DFT (LDA) run on HfGa2Al [I4/mmm] finished: volume per atom = 16.0 Å3/atom
DFT-PBEsol run on N6 Ta1 W5 [P3m1] finished: volume per atom = 11.7 Å3/atom
hybrid DFT (HSE06) run on Ge1 Mo1 Si3 W1 [Cm] finished: volume per atom = 13.7 Å3/atom
DFT-PBEsol run on Ag1 Ge1 La1 Mg1 Si1 [C2221] finished: volume per atom = 20.3 Å3/atom
DFT-PBEsol run on Al3 As4 In4 Sb3 [R3m] finished: volume per atom = 28.4 Å3/atom
hybrid DFT (HSE06) run on Cu1 P1 Sb2 Ti2 [Cm] finished: volume per atom = 18.0 Å3/atom
DFT (r2SCAN) run on Ga3 Ir1 La1 [I4mm] finished: volume per atom = 19.9 Å3/atom
PET-OMAD-S (machine-learned potential) run on ordered Ti0.5Zr0.5B2 [P6/mmm] finished: volume per atom = 9.2 Å3/atom
mBEEF run on Bi2 O6 Sr1 Ti1 [R3], at p = 4 GPa finished: volume per atom = 14.5 Å3/atom
DFT-PBEsol run on Al1 B1 In1 Sb3 [Cm] finished: volume per atom = 26.9 Å3/atom
r2SCAN+D3(BJ) run on I5 K2 P1 [I4mm] finished: volume per atom = 42.0 Å3/atom
DFT (r2SCAN) run on ordered Zn0.2Hg0.8Se [I-4] finished: volume per atom = 28.0 Å3/atom
PET-MAD-S 1.6 (machine-learned potential) run on Ba1 Ca1 F6 Sr1 [Imm2] finished: volume per atom = 16.4 Å3/atom
DFT (r2SCAN) run on Ba2 O4 Pt1 [Cmmm] finished: volume per atom = 19.5 Å3/atom
mBEEF run on Li1 N3 [C2/m] finished: volume per atom = 11.0 Å3/atom
MACE-MPA-0 (machine-learned potential) run on Bi2 O7 Sr2 [Imma], biaxial ε∥ = -1%, (010) plane finished: volume per atom = 15.6 Å3/atom
DFT (r2SCAN) run on Cu3 Pd1 [I4/mmm] finished: volume per atom = 12.4 Å3/atom [expt.: Cu3 Pd1 (P4/mmm): volume = 12.50 Å³/atom (diffraction)]
DFT (r2SCAN) run on Al2 As3 B2 P1 [Cm] finished: volume per atom = 17.7 Å3/atom
WC run on F2 I1 K1 [P63/mmc], biaxial ε∥ = +1.5%, (10-10) plane finished: volume per atom = 26.1 Å3/atom
r2SCAN+D3(BJ) run on Bi1 In1 O4 [Cmmm], biaxial ε∥ = -1.5%, (001) plane finished: volume per atom = 13.0 Å3/atom
hybrid DFT (HSE06) run on Cu2 Ge1 Mg1 Se4 [I-42m] finished: volume per atom = 22.8 Å3/atom
optPBE-vdW run on Br2 Li4 O1 [I4/mmm] finished: volume per atom = 15.3 Å3/atom
PBEsol+D3(BJ) run on NaLiH4O2BrI [Pm], at 4 GPa finished: volume per atom = 12.6 Å3/atom
r2SCAN+D3(BJ) run on Br1 H1 I1 Sc1 [P63mc] finished: volume per atom = 21.5 Å3/atom